First-principles data

Within r²SCANh, Th2Se5 (Pbcn) is found to have a mean atomic volume of 24.6 Å³/atom. Experimentally, it has a volume of 24.07 Å³/atom (diffraction).